According to PBE+D3, Pb₃GeSn₂ (Imm2) (shear strain of +3% between the [100] and [010] directions) has a density of states within about 0.2 eV of the Fermi energy of 0.214 states/eV per atom, a strain energy of 1.107 meV atom⁻¹ and a shear stress σs of 0.311 GPa.
At the PBEsol+U level, Mg₃FeF₈ (Cmmm) (shear strain of +5.4% between the [010] and [100] directions) shows a magnetic moment per atom of 0.33 Bohr magnetons per atom.
At the LAK level, SrPbF₄ (R3̄m) (+2% (0001) biaxial strain) shows a calculated VBM–CBM gap of 5.01 eV.
At the HSE06@PBE level, InGa2AlS6 (R3) shows a calculated Eg^dir of 2.202 eV.
At the mBJ level, lead zirconate titanate 50/50 (P4/mmm) (remark: doubtful) shows a CBM effective mass of 0.99 m_e.
According to GGA-PBE, In₄AsSb₃ (R3m) has an E_f of -0.15 eV atom⁻¹.
When unstrained GeO2 (rutile, P42/mnm) is measured, the band gap is 4.68 eV (10 K, optical absorption). According to GGA-PBEsol, germanium oxide (Pccn) (+3% (001) biaxial strain) has a calculated Eg^dir of 2.671 eV.
According to HSE, Ag₂SnBr₄Cl₂ (I4/mmm) has a calculated VBM–CBM gap of 2.27 eV.
At the r2SCAN+D3(BJ) level, Mg₆ZnS₇ (R3̄m) (under uniaxial strain of -2% in the [0001] direction) (remark: doubtful: the result may have an error that comes from the set-up or the analysis) shows a CBM effective mass of 0.43 m_e.
According to GGA-PBE, Mg₂GeSiN₄ (Pc) (under uniaxial strain of +1.5% in the [010] direction) has a length of lattice vector a of 5.118 Å, a b-axis length of 5.510 Å, a c of 8.288 Å, a mass density of 3.702 g/cc, an average nearest-neighbor distance ⟨dNN⟩ of 1.856 Å and a smallest first-neighbour distance of magnesium of 2.071 Å.
According to r2SCAN+D3(BJ), antiperovskite Ca3SnO (Pm-3m) (+1.2% shear strain between [001] and [110]) has a strain energy of 0.571 meV atom⁻¹ and a shear stress σs of 0.688 GPa.
According to GGA-PBE, BaAg2HfTe4 (Cmm2) (at 4 GPa) has a volume of 30.8 A^3/atom.
In experiments on RbLaS2 (R-3m), the band gap is 3.84 eV (doped, band edge in photoluminescence excitation). At the GGA-PBEsol level, RbLaS₂ (R3̄m) (-2.4% (101̄0) biaxial strain) shows a calculated VBM–CBM gap of 2.41 eV.
Measurements on SnSe (GeS-type orthorhombic (Phase I), Pnma) find a bulk modulus of 39.8 GPa (powder, 300 K, EOS fit to synchrotron XRD P-V data). According to r²SCAN, rock-salt SnSe (Fm-3m) has a K0 of 54 GPa.
According to GGA-PBEsol, B2 CuZr has a density of states within about 0.2 eV of the Fermi energy of 1.370 states/eV per atom and a mean carrier speed at the Fermi energy of 2.975 10⁵ m/s.
At the r²SCAN level, ScLuAl₂O₆ (P3̄m1) shows an E_f of -3.54 eV atom⁻¹.
According to GGA-PBEsol, Sn₂ZnH₆ (I4/mmm) has an E_f of 0.36 eV atom⁻¹.
According to MACE-MPA-0 (machine-learned potential), Mn₂FeNi (P4/mmm) ([110] axis strained by -2.25%, remaining dimensions unchanged) has a strain energy of 5.112 meV atom⁻¹ and a tension-positive uniaxial stress of -6.147 GPa.
Experimentally, BaMnO3 (hexagonal, P63/mmc) has a = 5.694, c = 4.806 Å. Experimentally, BaMnO3 (β, hexagonal, P63/mmc) has a density of 6.11 g/cm³ (X-ray density). According to GGA-PBE, 2H-barium manganese trioxide (P6₃/mmc) (FM state) has a length of lattice vector a of 5.773 Å, a c of 4.926 Å, a mass density of 5.612 g/cc and an average nearest-neighbor distance ⟨dNN⟩ of 2.117 Å.
According to CHGNet 0.3.0 (machine-learned potential), In₂AlAs₂Sb (Imm2) has a volume of 29.5 A^3/atom.
At the rev-vdW-DF2 level, MoVSe₄ (P6̄m2) (ε_biax = -2.25% in the (0001) plane, all other strains zero) shows a highest spin magnetic moment among all atomic sites of 0.676 μ_B, a strain energy of 13.70 meV atom⁻¹ and an average in-plane stress (tensile positive) of -4.933 GPa.
At the GGA-PBE level, AuLi₂AsS₄ (P4̄2m) shows a calculated Eg^dir of 0.611 eV.
According to GGA-PBEsol, BST 50/50 (Fm3̄m) (under uniaxial strain of +1.5% in the [111] direction) has a CBM effective mass of 0.56 m_e.
At the MS2 level, a sheet of SnI2 (on the lattice of GeI2) shows an ionization potential of 5.57 eV.